ZnAl2Se3S [R-3m, rhombohedral], (0001) face by band alignment in G0W0 (on r²SCAN's bands) => G₀W₀ ionisation potential (IP) 6.33 eV, E_vac − E_CBM (G_0W_0) 3.24 eV
CaPbCl6 [P312, trigonal], (0001) face by band alignment in G0W0 (on r²SCAN's bands) => G₀W₀ ionisation potential (IP) 9.92 eV, electron affinity χ of the lowest-energy surface from G_0W_0 6.02 eV
NbS2Br2 [P-1, triclinic], (001) face by band alignment in G0W0 (on r²SCAN's bands) => G₀W₀ ionisation potential (IP) 6.55 eV, electron affinity χ of the lowest-energy surface from G_0W_0 3.78 eV
Tl(BF4)F2 [P2_1/c, monoclinic], (001) face by band alignment in G0W0 (on r²SCAN's bands) => G₀W₀ ionisation potential (IP) 12.77 eV, electron affinity χ of the lowest-energy surface from G_0W_0 7.71 eV
CaAs2O6 [P-31m, trigonal], (10-11) face by band alignment in G0W0 (on r²SCAN's bands) => G₀W₀ ionisation potential (IP) 9.78 eV, electron affinity χ of the lowest-energy surface from G_0W_0 3.09 eV
InOCl [Pmmn, orthorhombic], (001) face by band alignment in G0W0 (on r²SCAN's bands) => G₀W₀ ionisation potential (IP) 9.26 eV, electron affinity χ of the lowest-energy surface from G_0W_0 4.71 eV
Al2WO6 [P-31m, trigonal], (0001) face by band alignment in G0W0 (on r²SCAN's bands) => G₀W₀ ionisation potential (IP) 9.88 eV, electron affinity χ of the lowest-energy surface from G_0W_0 5.73 eV
wurtzite ZnSe, (10-10) face by band alignment in G0W0 (on r²SCAN's bands) => G₀W₀ ionisation potential (IP) 6.89 eV, electron affinity χ of the lowest-energy surface from G_0W_0 4.05 eV; vs lab value: ZnSe (F-43m): ionisation energy = 6.82 eV (vacuum-cleaved surface); ZnSe (cubic, F-43m): electron affinity = 4.09 eV
InAsO4 [I4_1/a, tetragonal], (001) face by band alignment in G0W0 (on r²SCAN's bands) => G₀W₀ ionisation potential (IP) 9.79 eV, electron affinity χ of the lowest-energy surface from G_0W_0 5.75 eV
TlInBr4Cl2 [C2], (001) surface by band alignment in G0W0 (on r²SCAN's bands) => G₀W₀ ionisation potential (IP) 8.80 eV, electron affinity χ of the lowest-energy surface from G_0W_0 5.24 eV
Tl3NbS4 [I-43m, cubic], (110) face by band alignment in G0W0 (on r²SCAN's bands) => G₀W₀ ionisation potential (IP) 6.32 eV, E_vac − E_CBM (G_0W_0) 2.84 eV
Sc4O4SeS [P2/m, monoclinic], (201) face by band alignment in G0W0 (on r²SCAN's bands) => G₀W₀ ionisation potential (IP) 6.17 eV, electron affinity χ of the lowest-energy surface from G_0W_0 2.85 eV
CsSbO3 [R-3, rhombohedral], (0001) face by band alignment in G0W0 (on r²SCAN's bands) => G₀W₀ ionisation potential (IP) 5.27 eV, electron affinity χ of the lowest-energy surface from G_0W_0 0.38 eV
2H-SnS2 [P-3m1], (0001) surface by band alignment in G0W0 (on r²SCAN's bands) => G₀W₀ ionisation potential (IP) 7.76 eV, electron affinity χ of the lowest-energy surface from G_0W_0 5.17 eV; vs lab value: SnS2 (P-3m1): ionisation energy = 6.44 eV (single crystal, 300 K, slight surface contamination, possible band bending, XPS), electron affinity = 4.24 eV
PbZr3Si4O16 [Cm, monoclinic], (010) face by band alignment in G0W0 (on r²SCAN's bands) => G₀W₀ ionisation potential (IP) 9.51 eV, electron affinity χ of the lowest-energy surface from G_0W_0 5.36 eV
GeO [Pca21], (010) surface by band alignment in G0W0 (on r²SCAN's bands) => G₀W₀ ionisation potential (IP) 6.06 eV, electron affinity χ of the lowest-energy surface from G_0W_0 2.76 eV
hexagonal GaS, (0001) face by band alignment in G0W0 (on r²SCAN's bands) => G₀W₀ ionisation potential (IP) 6.70 eV; vs lab value: GaS (P63/mmc): ionisation energy = 6.5 eV (ultraviolet photoemission in ultrahigh vacuum)
double perovskite Ba2CdTeO6, (110) face by band alignment in G0W0 (on r²SCAN's bands) => G₀W₀ ionisation potential (IP) 7.62 eV, electron affinity χ of the lowest-energy surface from G_0W_0 4.17 eV
LiTlP2S6 [P312], (0001) surface by band alignment in G0W0 (on r²SCAN's bands) => G₀W₀ ionisation potential (IP) 7.25 eV, electron affinity χ of the lowest-energy surface from G_0W_0 5.64 eV
TlGaF6 [R-3], (0001) surface by band alignment in G0W0 (on r²SCAN's bands) => G₀W₀ ionisation potential (IP) 12.17 eV, E_vac − E_CBM (G_0W_0) 6.01 eV
Mg3Ga2S6 [R3, rhombohedral], (11-20) face by band alignment in G0W0 (on r²SCAN's bands) => G₀W₀ ionisation potential (IP) 7.58 eV, electron affinity χ of the lowest-energy surface from G_0W_0 3.59 eV
HfNI [Pmmn, orthorhombic], (001) face by band alignment in G0W0 (on r²SCAN's bands) => G₀W₀ ionisation potential (IP) 7.04 eV, electron affinity χ of the lowest-energy surface from G_0W_0 3.75 eV
Cs2PdCl2F2 [Cmmm, orthorhombic], (201) face by band alignment in G0W0 (on r²SCAN's bands) => G₀W₀ ionisation potential (IP) 7.65 eV, electron affinity χ of the lowest-energy surface from G_0W_0 2.79 eV
SnAs2O7 [R-3, rhombohedral], (01-12) face by band alignment in G0W0 (on r²SCAN's bands) => G₀W₀ ionisation potential (IP) 10.17 eV, electron affinity χ of the lowest-energy surface from G_0W_0 4.29 eV